Formula, Space group, measured, Functional, Volume per atom [Å^3/atom]
NbAs2, Pa-3, "NbAs2 (C2/m): volume 18.01 Å³/atom (295 K, diffraction)", GGA-PBEsol, 20.8